## SrTiO3 [P4mm]
PBE results
me*: 0.57 m_0
expt.: SrTiO3 (Pm-3m): electron mass = 1.5 mₑ (a cyclotron mass, at a low temperature, by quantum oscillations, on electron-doped single crystals)

## Cu3TeS3Cl [R3m], +1.6% biaxial strain in the (0001) plane
revPBE results
calculated band gap: 0.57 eV

## CoAs [P63mc]
PBEsol results
mass per unit volume: 7.797 g/cm³
mean distance to the closest neighbouring atom: 2.278 Å
a-axis length: 2.930 Å
lattice parameter c: 7.669 Å
minimum pair distance r_min around Co sites: 2.278 Å
expt.: CoAs (orthorhombic, Pnma): density = 8.22 g/cm³ (298 K)

## Y2Sc3N5 [R-3m], -4.5% biaxial strain in (0001), no Poisson relaxation
PBE results
mean distance to the closest neighbouring atom: 2.260 Å
shortest N–neighbor distance in the first coordination shell: 2.229 Å
maximum distance from N to its first-shell neighbors: 2.332 Å

## KSrVO3 [Cmce]
r2SCAN results
highest spin magnetic moment among all atomic sites: 1.710 μB

## In3AlGa2P6 [P31m]
PBEsol results
hole effective mass mh* harmonically averaged over directions: 0.238 m_0

## ordered Mg0.5Zn0.5O [Cm]
r2SCAN results
shortest Mg–neighbor distance in the first coordination shell: 1.958 Å
maximum distance from Mg to its first-shell neighbors: 1.971 Å

## S [P3221]
HSE06+D3(BJ) results
calculated minimum direct band gap: 3.180 eV

## ordered La5Ge1.5Si1.5 [P-62m]
r2SCAN results
remark: doubtful: it includes the strain energy of another functional's geometry
formation energy from the elements: -0.74 eV/atom

## SnSi11 [Cm], -2.25% strain applied along the [001] axis
PBE0@PBE results
calculated band gap: 1.49 eV

## TaNbSe5 [Pm]
MACE-MPA-0 (machine-learned potential) results
formation energy from the elements: -0.44 eV/atom

## Pd3NiGe4 [Pm]
PBE results
N(E) within ~0.2 eV of EF: 0.315 states/eV per atom

## MgCdAl4O8 [F-43m]
MACE-MPA-0 (machine-learned potential) results
remark: without LO-TO splitting
maximum zone-center phonon frequency (no LO-TO splitting): 791 1/cm

## SrAl2Ga2 [P-3m1]
r2SCAN results
formation energy from the elements: -0.24 eV/atom

## Ta4Nb2N3 [Cm], (001) biaxial strain, ε = +2%
rSCAN results
N(E) within ~0.2 eV of EF: 0.358 states/eV per atom

## fluorite-type CoSi2 [Fm-3m], (001) biaxial strain, ε = -0.8%
PBEsol results
remark: without LO-TO splitting
maximum zone-center phonon frequency (no LO-TO splitting): 351 1/cm

## NiRuAl6 [P-6m2]
PBE results
N(E) within ~0.2 eV of EF: 0.355 states/eV per atom

## CdS [R3m]
PBEsol results
calculated minimum direct band gap: 1.037 eV
expt.: CdS (P63mc): band gap = 2.42 eV (bulk)

## ordered Mo0.5W0.5Se2 [P-3m1], +1.2% strain applied along the [11-20] axis
MACE-MPA-0+D3(BJ) (machine-learned potential) results
volume: 20.6 Å³/atom

## NiPt [Pm-3m]
EAM (force field) results
volume: 12.3 Å³/atom

## layered perovskite Sr2MoO4 [I4/mmm]
PBEsol results
N(E) within ~0.2 eV of EF: 0.359 states/eV per atom

## HgCd3S2Se2 [P3m1], +2% biaxial strain in (0001), no Poisson relaxation
Stillinger-Weber (force field) results
strain energy per atom: 9.038 meV/atom
average in-plane stress (σxx + σyy)/2 (tensile > 0): 2.657 GPa

## HgSiN2 [P3m1], pressure: 7.5 GPa
AM05 results
remark: doubtful
N(E) within ~0.2 eV of EF: 0.078 states/eV per atom

## BaMg4Si3 [P4/mmm]
SevenNet-l3i5 (machine-learned potential) results
volume: 23.0 Å³/atom
expt.: volume = 22.90 Å³/atom (293 K, diffraction)

## PtHg2 [P4/mmm], +1.5% strain applied along the [110] axis
r2SCAN results
N(E) within ~0.2 eV of EF: 0.321 states/eV per atom
average Fermi velocity: 9.600 10⁵ m/s
strain energy per atom: 0.423 meV/atom
uniaxial stress σ (positive in tension): 0.455 GPa

## Al5P3Sb2 [R3m]
PET-MAD-S 1.6 (machine-learned potential) results
volume: 23.9 Å³/atom

## ZrAg5Sn2 [Pmm2], (100) biaxial strain, ε = +2%
r2SCAN results
N(E) within ~0.2 eV of EF: 0.410 states/eV per atom
strain energy per atom: 5.934 meV/atom
average in-plane stress (σxx + σyy)/2 (tensile > 0): 2.387 GPa

## BaWO3 [Pm-3m]
HSE06 results
calculated band gap: 0.00 eV

## TaNbRu2 [P4mm]
r2SCAN results
remark: doubtful: the average over energy may be far from the value at the Fermi level itself, and can even change the other way
N(E) within ~0.4 eV of EF: 0.760 states/eV per atom

## HfSi5N8 [I-4]
PET-MAD-S 1.6 (machine-learned potential) results
lowest ω_opt(Γ) (< 0 if imaginary): 97.23 1/cm

## ordered Hf0.25Zr0.75S2 [Amm2]
PBEsol results
remark: doubtful
hole effective mass mh* harmonically averaged over directions: 0.353 m_0

## HfTa4C5 [R-3m], (0001) biaxial strain, ε = +0.5%
PBE results
calculated band gap: 0.00 eV